Calculated properties

PET-OMat-S (machine-learned potential) predicts that CoPtGeSi (#99) has a lowest optical phonon at the zone centre (negative if imaginary) of 119.7 cm⁻¹.

DFT (PBE) predicts that a sheet of GeBiInTe4 (remark: doubtful: the gap is so narrow that the bands may be crossed or inverted) has a calculated smallest direct gap of 0.763 eV.

DFT (PBE) gives defect chalcopyrite In2CdTe4 (at the lattice parameters of CdGa2Te4) a lowest optical phonon at the zone centre (negative if imaginary) of 44.30 cm⁻¹.

PBE+D3(BJ) gives Ge9Si (#119) (remark: without LO-TO splitting) a highest zone-center phonon of 386 cm⁻¹.

DFT (PBEsol) predicts that wurtzite AlAs (#186) (strained +3% in shear between [0001] and [11-20]) (remark: without LO-TO splitting) has a highest zone-center phonon of 357 cm⁻¹. Experimentally, unstrained AlAs (zinc blende, F-43m) has a highest zone-centre phonon of 363 cm⁻¹ (Raman).

DFT-LDA gives PdNiOSe (#8) a density of 8.039 g/cm³, a mean distance to the nearest neighbour of 2.054 Å, a lattice constant a of 5.289 Å, a lattice constant b of 3.054 Å, a lattice constant c of 6.882 Å and a β of the conventional cell of 104.8 °.

r2SCAN+D3(BJ) gives Sn2InAg (#164) (remark: doubtful: it includes the strain energy of another functional's geometry) a formation energy of 0.10 eV per atom.

PET-OMat-S (machine-learned potential) predicts that Hg3K2Ge2Se8 (#5) has a lowest optical phonon at the zone centre (negative if imaginary) of 18.45 cm⁻¹.